Calculated properties

Calculations on Li2CaI4 in P-42m with GGA-PBEsol (remark: without LO-TO splitting) yield a highest zone-center phonon frequency of 315 cm⁻¹.
Calculations on cubic ZrN with r²SCAN (remark: without LO-TO splitting) yield a highest zone-center phonon frequency of 490 cm⁻¹.
Calculations on SrMn₂O₄ in No. 15 with GGA-PBE (remark: without LO-TO splitting) yield a highest zone-center phonon frequency of 664 cm⁻¹.
With GGA-PBE, we obtain for Al₂PSb in No. 160 (-0.8% biaxial strain in the (0001) plane) (remark: without LO-TO splitting) a highest zone-center phonon frequency of 407 cm⁻¹.
With GGA-PBE, we obtain for HfGeO₄ in No. 30 (remark: without LO-TO splitting) a highest zone-center phonon frequency of 753 cm⁻¹.
With Stillinger-Weber (force field), we obtain for HgZn7SeTe7 in Pm (remark: without LO-TO splitting) a highest zone-center phonon frequency of 296 cm⁻¹.
Calculations on ZrNb₂MoN₄ in No. 8 with PET-OMat-S (machine-learned potential) (remark: without LO-TO splitting) yield a highest zone-center phonon frequency of 537 cm⁻¹.
With PET-MAD-S 1.6 (machine-learned potential), we obtain for GeSi₇ in No. 115 (-3% biaxial strain in the (001) plane, other dimensions held) (remark: without LO-TO splitting) a highest zone-center phonon frequency of 540 cm⁻¹.
With GGA-PBE, we obtain for GaTa in No. 65 (+3% uniaxial strain along [010]) (remark: without LO-TO splitting) a highest zone-center phonon frequency of 232 cm⁻¹.
With MACE-MPA-0 (machine-learned potential), we obtain for B1 YN (remark: without LO-TO splitting) a highest zone-center phonon frequency of 198 cm⁻¹.
Calculations on Sn5C4Ge in R3m with PET-OMAD-S (machine-learned potential) (remark: doubtful: it relaxed to a cell whose proportions differ from the given one's by over 8%; without LO-TO splitting) yield a highest zone-center phonon frequency of 613 cm⁻¹.
With GGA-PBEsol, we obtain for AlBP₂ in No. 115 (remark: without LO-TO splitting) a highest zone-center phonon frequency of 666 cm⁻¹.
With PET-OMat-S+D3(BJ) (machine-learned potential), we obtain for In₃GaSe₄ in No. 156 (remark: without LO-TO splitting) a highest zone-center phonon frequency of 253 cm⁻¹.
Calculations on Ru₂Cu in No. 225 (on the lattice of Al2Cu) with GGA-PBEsol (remark: without LO-TO splitting) yield a highest zone-center phonon frequency of 263 cm⁻¹.
Calculations on InAgHf2O6 in I-42m with SevenNet-0 (machine-learned potential) (remark: without LO-TO splitting) yield a highest zone-center phonon frequency of 813 cm⁻¹.
Calculations on BaPtSi₃ in No. 107 (-0.5% uniaxial strain along [001]) with PET-MAD-S 1.6 (machine-learned potential) (remark: without LO-TO splitting) yield a highest zone-center phonon frequency of 341 cm⁻¹.
Calculations on B2 CoAl in No. 221 (+1% biaxial strain in the (001) plane) with GGA-PBE (remark: without LO-TO splitting) yield a highest zone-center phonon frequency of 320 cm⁻¹.
Calculations on GaAlAsSb in No. 160 with MACE-MPA-0 (machine-learned potential) (remark: without LO-TO splitting) yield a highest zone-center phonon frequency of 330 cm⁻¹.
With PET-MAD-S 1.6 (machine-learned potential), we obtain for In3GaTe2Se2 in F222 (remark: without LO-TO splitting) a highest zone-center phonon frequency of 214 cm⁻¹.
Calculations on Ni3Ag2Cu in P3m1 with PET-OMat-S (machine-learned potential) (remark: without LO-TO splitting) yield a highest zone-center phonon frequency of 272 cm⁻¹.
Calculations on CoAgAl₂ in No. 123 (-1.2% biaxial strain in the (001) plane) with GGA-PBEsol (remark: without LO-TO splitting) yield a highest zone-center phonon frequency of 345 cm⁻¹.
With GGA-PBE, we obtain for InGaPSb in No. 156 (remark: without LO-TO splitting) a highest zone-center phonon frequency of 312 cm⁻¹.
Calculations on hcp Y in No. 194 with GGA-PBE (remark: without LO-TO splitting) yield a highest zone-center phonon frequency of 152 cm⁻¹.
With SevenNet-l3i5+D3(BJ) (machine-learned potential), we obtain for Sc₂YAlO₆ in No. 187 (remark: without LO-TO splitting) a highest zone-center phonon frequency of 801 cm⁻¹.
With PET-OMat-S (machine-learned potential), we obtain for FePt₃B₄ in No. 6 (remark: without LO-TO splitting) a highest zone-center phonon frequency of 788 cm⁻¹.
Calculations on beta-PbO2 in P42/mnm (+1.6% uniaxial strain along [110], other dimensions held) with GGA-PBE (remark: without LO-TO splitting) yield a highest zone-center phonon frequency of 567 cm⁻¹. Measurements on unstrained PbO2 (P42/mnm) find a highest zone-centre phonon of 653 cm⁻¹ (Raman).
Calculations on In₇PAs₆ in No. 146 with GFN1-xTB (tight binding) (remark: without LO-TO splitting) yield a highest zone-center phonon frequency of 326 cm⁻¹.
With GGA-PBE, we obtain for rutile-type IrO₂ (+1.5% biaxial strain in the (110) plane, other dimensions held) (remark: without LO-TO splitting) a highest zone-center phonon frequency of 689 cm⁻¹. As measured, unstrained IrO2 (rutile, P42/mnm) has a highest zone-centre phonon of 752 cm⁻¹ (Raman scattering).
Calculations on delafossite CuInO₂ in No. 166 (+1.5% biaxial strain in the (11-20) plane) with GGA-PBEsol (remark: without LO-TO splitting) yield a highest zone-center phonon frequency of 630 cm⁻¹. Experiment gives unstrained CuInO2 (3-layer polytype, R-3m) a highest zone-centre phonon of 678 cm⁻¹ (powder, Raman).
With PET-OMat-S (machine-learned potential), we obtain for Ta₂CrC₂ in No. 166 (remark: without LO-TO splitting) a highest zone-center phonon frequency of 639 cm⁻¹.
With GFN1-xTB (tight binding), we obtain for B₅P₃AsSb in No. 160 (remark: without LO-TO splitting) a highest zone-center phonon frequency of 783 cm⁻¹.
With PET-OMAD-S (machine-learned potential), we obtain for InGaB₂N₄ in No. 156 (remark: without LO-TO splitting) a highest zone-center phonon frequency of 1132 cm⁻¹.